DFT results

ScVSi2S2 (P4mm, #99), neutral S-site vacancy (next to 4 Sc and 1 V), supercell of 24 atoms by PBEsol => mean density of states in a window of roughly ±0.4 eV centred on E_F 0.530 states/eV per atom, spin polarization ratio near the Fermi energy 7.53 %, total spin moment per cell 0.933 μB, highest spin moment of any atom 0.461 μB
w-BN (11-20) (P6_3mc, #186), d_slab = 7.6 Å by PBE (remark: doubtful: it includes the strain energy of another functional's geometry) => surface energy per unit area 2.20 J/m²
MnFeNi (P3m1), (11-20) surface, 4.9 Å film by r²SCAN (remark: doubtful) => mean density of states in a window of roughly ±0.2 eV centred on E_F 1.577 states/eV per atom
LaAsO3 (001) (P2_1/m, #11), d_slab = 12.1 Å by PBE => electron affinity 2.35 eV
beta-Ga2O3 (C2/m), (100) surface, 6.1 Å film by HSE06@PBE => electron affinity 4.73 eV; vs experiment: electron affinity = 4 eV (single crystal, (100) face, photoemission spectroscopy)
aluminum arsenide AlAs (Imm2, #44), Sn-on-Al substitution, -1.5% (110) epitaxial strain, dopant fraction 1/16 by PBEsol => unit-cell edge length a 3.957 Å, b 4.115 Å, unit-cell parameter c 5.596 Å, average bond length at the dopant site (4 nearest neighbors) 2.630 Å, ΔV/V (per-atom volumes) 1.398 %
WMoSeTe3 (P3m1, #156), neutral antisite Mo on the Te sublattice (site 1 of 3), supercell of 24 atoms by rev-vdW-DF2 => average outward breathing displacement of the defect's nearest neighbours -0.248 Å, displacement d_max of the most displaced host atom 0.270 Å
wurtzite CdS (11-20), d_slab = 8.4 Å by PET-OMat-S (machine-learned potential) => surface energy per unit area 0.31 J/m²
PtMoSe3Te (P3m1, #156) by rev-vdW-DF2 => mean density of states in a window of roughly ±0.4 eV centred on E_F 0.471 states/eV per atom
hafnium zirconium titanium nitride HfZrTiN3 (P3m1, #156), Nb-on-Hf substitution, sublattice concentration 1/4 by PET-OMAD-S (machine-learned potential) => substitutional energy 1.44 eV
indium aluminum phosphide InAl2P3 (P3m1, #156), (11-20) facet, d_slab = 6.0 Å by PBE => ionization energy 5.52 eV
CdO (Fm-3m), (001) surface, 14.1 Å film by r²SCAN => electron affinity 4.82 eV